DFT results

Formula, Space group, System, experiment, Theory, Remark, Result
cubic nickel monoaluminide, No. 221, "(430) surface plane, unreconstructed, vicinal to (110), most stable step-edge termination (PBEsol, mid-range chemical potentials), lowest-coordinated atom 8-fold Al, excess of 0.5 Al atoms per period relative to bulk plus terraces", "NiAl (CsCl structure (B2), Pm-3m): work function = 4.81 eV ((110) face, photoemission low-energy cutoff)", LDA on rescaled PBEsol geometries, not checked against measurements, vacuum work function 4.73 eV
Cu(111) with 1/4 ML of substitutional Pb in the topmost layer, -, -, -, r2SCAN+rVV10, the added element's arrangement is assumed, vacuum work function 4.14 eV
Co(0001) with Ir in a quarter of its top layer, -, -, -, r2SCAN+rVV10, the added element's arrangement is assumed, vacuum work function 5.29 eV
nickel disilicide, -, "(021) surface plane, fluorite structure, unreconstructed, terrace ending in a whole Si-Ni-Si layer, vicinal to (111), third lowest-energy edge termination in PBEsol at midway chemical potentials, whose least coordinated atom is Si with 4 neighbours, stoichiometric", -, r2SCAN+rVV10 on rescaled PBEsol geometries, not checked against measurements, vacuum work function 5.01 eV
Mo3Si, Pm-3n, "(100) surface, outer planes as cut: Mo2Si/Mo/Mo2Si/Mo at depths of 0.0/1.2/2.4/3.7 Å", -, r2SCAN+rVV10//rev-vdW-DF2, not checked against measurements, vacuum work function 4.70 eV
coherently strained 2 ML Ta overlayer on W(110), -, -, -, r2SCAN+rVV10, the added element's arrangement is assumed, vacuum work function 5.17 eV
orthorhombic iridium monosilicide, No. 62, "(201) surface plane, outer planes as cut: IrSi/Ir/Si/Si at depths of 0.0/0.2/0.6/0.9 Å, axes: 5.6 × 3.3 × 6.3 Å", IrSi (Pnma): work function = 5.08 eV (photoemission in UHV), rev-vdW-DF2, not checked against measurements, vacuum work function 4.92 eV
hexagonal ruthenium, No. 194, "cleavage through a sheet of P on Ru sites in the (0001) plane, P coverage 3.95 atoms nm⁻² or 1 per 4 primitive 1×1 cells, no net cell charge, cleavage through a 2.13 Å interlayer gap, P on the relaxed free surface after separation", -, r2SCAN, -, vacuum work function (of the face with P) 4.59 eV
tungsten disilicide, -, "(2 2 -1) surface, C11b structure, unreconstructed, vicinal to (110), third lowest-energy edge termination in PBEsol at midway chemical potentials, whose least coordinated atom is W with 5 neighbours, with 1 fewer Si atom per period than the crystal and its terraces would have", -, LDA on rescaled PBEsol geometries, not checked against measurements, vacuum work function 4.36 eV
orthorhombic titanium monosilicide, No. 62, "(101) surface plane, outer planes as cut: Si/TiSi/Ti/Ti at depths of 0.0/0.4/1.4/1.8 Å, axes: 6.5 × 3.6 × 5.0 Å", -, optB88-vdW//rev-vdW-DF2, not checked against measurements, vacuum work function 4.84 eV
Rh2Si, Pnma, "(101) surface, outer planes as cut: Rh/Rh/Si/Rh at depths of 0.0/0.8/1.2/1.4 Å, axes: 5.5 × 3.9 × 7.4 Å", -, r2SCAN+rVV10//rev-vdW-DF2, not checked against measurements, vacuum work function 4.56 eV
NiSi, Pnma, "(110) surface, outer planes as cut: Si/Ni2/Si/Si at depths of 0.0/0.5/1.0/1.4 Å, axes: 5.2 × 3.4 × 5.6 Å", NiSi (Pnma): work function = 4.82 eV, rev-vdW-DF2, not checked against measurements, vacuum work function 4.88 eV